Calculated properties

compound, symmetry, method, result, expt.
Co3 Pd1 Sc2, P6₃/mmc, r2SCAN, magnetisation μ_0M 0.44 T; spin polarization at the Fermi level -28 %, -
FeNi4Rh, P6/mmm, r2SCAN, magnetisation μ_0M 1.16 T; spin polarization at the Fermi level -69 %, -
Ag1 Ga1 Y2, Amm2, r2SCAN, magnetisation μ_0M 0.041 T; spin polarization at the Fermi level 21 %, -
Bi2 La5 Sn2, Cmce, r2SCAN+rVV10, magnetisation μ_0M 0.036 T; spin polarization at the Fermi level 43 %, -
As2 Ca1 Mn1 Ni1, I4̄m2, r2SCAN, magnetisation μ_0M 0.46 T; spin polarization at the Fermi level 18 %, -
V15Ru, Pm-3m, r2SCAN, magnetisation μ_0M 0.17 T; spin polarization at the Fermi level -20 %, -
Ga4 La2 Y1, Immm, r2SCAN, magnetisation μ_0M 0.059 T; spin polarization at the Fermi level 39 %, -
La2 Mn1 Sb4, P4̄m2, r2SCAN+rVV10, magnetisation μ_0M 0.26 T; spin polarization at the Fermi level 35 %, -
Cu4 Ga2 Mg1 Mn1, P4/mmm, r2SCAN, magnetisation μ_0M 0.44 T; spin polarization at the Fermi level -2 %, -
Au1 F6 Ru1, R3̄, r2SCAN, magnetisation μ_0M 0.30 T, -
Fe2 Ta1 Ti1, Fm3̄m, r2SCAN, magnetisation μ_0M 0.22 T; spin polarization at the Fermi level 59 %, -
Y3SbP, Pnma, r2SCAN+rVV10, magnetisation μ_0M 0.017 T; spin polarization at the Fermi level -10 %, -
Nb1 Ni1 Pt1 Ru1, Pmmm, r2SCAN, magnetisation μ_0M 0.15 T; spin polarization at the Fermi level -45 %, -
Ni13 Pd2, P1̄, r2SCAN, magnetisation μ_0M 0.69 T; spin polarization at the Fermi level -76 %, -
Am1 B2 Cl1 O4, P1̄, r2SCAN, magnetisation μ_0M 0.68 T, -
Y2CuSi, Amm2, r2SCAN, magnetisation μ_0M 0.046 T; spin polarization at the Fermi level 39 %, -
Co1 Mn5, P4/mmm, r2SCAN, magnetisation μ_0M 0.66 T; spin polarization at the Fermi level 2 %, -
Co(IO₃)₂·4H₂O, P2₁/c, r2SCAN+rVV10, magnetisation μ_0M 0.16 T, -
Cr1 Li3 O4, P2₁2₁2₁, r2SCAN+U, magnetisation μ_0M 0.14 T, -
Ba2 O6 Pd1 Rh1, C2/m, r2SCAN, magnetisation μ_0M 0.084 T; spin polarization at the Fermi level -97 %, -
Cr1 Sb1 Se3, Pnma, r2SCAN+rVV10, magnetisation μ_0M 0.30 T, "saturation moment per atom = 0.6 μB (polycrystal, saturation magnetisation by VSM at 1.8 K)"
RbSrNpBr6, P-31c, r2SCAN+U, magnetisation μ_0M 0.12 T, -
Bi2 N1 Y4, I4/mmm, r2SCAN+rVV10, magnetisation μ_0M 0.097 T; spin polarization at the Fermi level -29 %, -
Ca3 Hg1, Pnma, r2SCAN, magnetisation μ_0M 0.004 T; spin polarization at the Fermi level 52 %, -
Ac3 Mn1 N8 Re2, P3̄m1, r2SCAN, magnetisation μ_0M 0.22 T; spin polarization at the Fermi level -100 %, -
CuInCrS4, Imma, r2SCAN, magnetisation μ_0M 0.18 T; spin polarization at the Fermi level 72 %, -
O12 Pu3 Te1 Tl2, P1̄, r2SCAN+U, magnetisation μ_0M 0.27 T, -
Ce3 In1, Pm3̄m, r2SCAN, magnetisation μ_0M 0.47 T; spin polarization at the Fermi level 70 %, -
Os4 Zr11, Fm3̄m, r2SCAN, magnetisation μ_0M 0.004 T; spin polarization at the Fermi level -6 %, -
Au1 Fe1 Ni2, I4/mmm, r2SCAN, magnetisation μ_0M 1.02 T; spin polarization at the Fermi level -45 %, -
Eu1 O6 Ra1 Sb1 Sr1, C2/c, r2SCAN, magnetisation μ_0M 0.46 T, -
Ir1 Ni1 Yb1, Imma, r2SCAN, magnetisation μ_0M 0.099 T; spin polarization at the Fermi level -62 %, -